Benchmark for LaCu6 (P21/c)

Volume: calculated: DFT-r2SCAN 14.9 Å³/atom | expt.: 15.26 Å³/atom (diffraction)